Calculated properties

## Pt [Fm-3m], (110) surface, 4.2 Å film
DFT (PBE) results
WF: 5.33 eV
experiment: work function 5.4 eV ((110) face)

## ordered GaSe0.5S0.5 [P-6m2], point defect Br_Se, 1/8 substitution
PBE+D3(BJ) results
lattice constant a: 3.712 Å
lattice constant c: 15.61 Å
avg. dopant–NN distance (3 neighbors): 2.683 Å
change in cell volume per atom: 0.749 %

## Na3BSeS2 [C2/c]
PET-OMat-S (machine-learned potential) results
volume: 22.6 A^3/atom

## ordered WS1.5Se0.5 [Pm], two-dimensional (2D) nanosheet, 2-layer
PBE+D3(BJ) results
remark: doubtful
ionization potential: 4.76 eV